Simulation summary

Compound, Symmetry, Functional, Atomic volume [Å³ per atom], observed
Rh3InSn, R-3m, r2SCAN meta-GGA, 17.8, -
YAl, Pm-3m, r2SCAN meta-GGA, 23.4, -
Ta3B2C, Cmmm, r2SCAN meta-GGA, 11.4, -
TiRhAs, Pnma, r2SCAN meta-GGA, 14.9, volume 14.88 Å³/atom (diffraction)